First-principles data

| formula | symmetry | system | measured | functional | average volume per atom [Å³/atom] |
|---|---|---|---|---|---|
| C$_{9}$H$_{6}$FeO$_{8}$ | P$\bar{1}$, #2 | at 1 GPa | C9H6FeO8 (P-1) at ambient pressure: volume 11.81 Å³/atom (100 K, diffraction) | r²SCAN+D3(BJ) | 10.6 |
| Ag$_{2}$Gd$_{2}$In | P4/mbm, #127 | - | - | HSEsol | 23.9 |
| Co4RhNiAl6 | Imm2 | -0.5% uniaxial strain along [001] | - | PET-OMat-S (machine-learned potential) | 12.0 |
| Cu$_{3}$S$_{2}$Se | R3m, #160 | - | - | r²SCAN | 18.2 |
| K3NaAu2Sb2 | Pm | - | - | GGA-PBEsol | 31.0 |
| C$_{10}$H$_{6}$S$_{2}$ | P$\bar{1}$, #2 | at 2 GPa | C10H6S2 (P-1) at ambient pressure: volume 11.80 Å³/atom (298 K, diffraction) | r²SCAN+D3(BJ) | 9.9 |
| PSc$_{5}$Te$_{4}$ | Immm, #71 | - | - | PET-MAD-S 1.6 (machine-learned potential) | 24.1 |
| CrTa$_{7}$ | I4/mmm, #139 | - | - | HSE | 17.3 |